Relaxed structures from a DFT study of K on B's site in BP (F-43m)

They can include metastable forms and reference structures, such as a clean host or a free molecule. Learned potentials proposed many of the starting structures, and made any amorphous part.

A periodic cell (B26KP27, charge +1, atomic moments summing to 0.6 μB), relaxed in r2SCAN:
54
Lattice="-6.8043 0 6.8043 0 6.8043 6.8043 -6.8043 6.8043 0" pbc="T T T"
K -0.365 0.35 0.492
P -3.408 3.386 3.342
P -5.699 5.678 3.335
P -7.928 7.909 3.343
B -2.267 2.249 4.473
B -4.554 4.529 4.466
B -2.289 6.738 4.484
B -6.812 6.794 4.498
B -4.554 9.082 4.531
P -5.675 3.413 5.625
P -7.947 5.668 5.63
P -3.439 5.655 5.622
P -10.196 7.921 5.609
P -5.687 7.929 5.631
P -7.941 10.179 5.612
B -4.511 2.277 6.689
B -2.302 4.492 6.686
B -6.808 4.538 6.768
B -9.079 6.8 6.771
B -4.558 6.79 6.768
B -6.821 9.058 6.772
P -7.93 3.399 7.888
P -10.215 5.662 7.885
P -5.684 5.664 7.907
P -7.944 7.924 7.9
P -3.419 7.912 7.889
P -5.684 10.198 7.883
P -10.215 10.198 7.991
P -12.036 8.327 8.218
P -8.351 12.017 8.214
B -9.079 4.527 9.028
B -11.322 6.778 9.042
B -6.816 6.797 9.043
B -4.549 9.06 9.026
B -6.802 11.301 9.041
B -6.777 2.324 9.086
B -4.573 4.555 9.088
B -2.339 6.762 9.084
B -9.053 9.038 9.069
P -7.94 5.648 10.161
P -10.213 7.933 10.198
P -5.668 7.92 10.162
P -12.508 10.248 10.234
P -7.945 10.195 10.199
P -10.264 12.489 10.234
B -6.813 4.552 11.332
B -4.569 6.793 11.329
B -6.766 9.072 11.289
B -9.099 11.339 11.335
P -8.277 8.25 12.06
P -12.484 12.467 12.417
P -10.256 10.238 12.473
B -9.125 9.106 13.565
B -11.383 11.364 13.568
